| crystal | space group | system | theory | remark | volume [Å3/atom] | measured |
|---|---|---|---|---|---|---|
| C4H11NO2Se | Pmn21 | - | r2SCAN+D3(BJ) | - | 9 | - |
| V2Ir | Fd-3m | - | r²SCAN | - | 13 | - |
| R-niobium pentoxide | - | -1% isotropic strain within the (010) plane | r²SCAN | - | 14 | unstrained Nb2O5 (C2/m): volume = 14.64 Å³/atom (diffraction) |
| PbZnTe2 | R-3m | 0.5 GPa | r²SCAN | - | 29 | - |
| Co2Cu2In2BiSb | P1 | ordering with P1 symmetry, 67% of pairs unlike | SevenNet-l3i5 (machine-learned potential) | - | 18 | - |
| MnCo3 | P63/mmc | +1% biaxial strain in the (0001) plane | r²SCAN | doubtful | 12 | - |
| Ga6P2AsSb3 | P3m1 | +1% isotropic strain within the (0001) plane | HSE | - | 25 | - |
| Cd4Se2STe | P1 | ordering with P1 symmetry, 80% of pairs unlike | r²SCAN | - | 29 | - |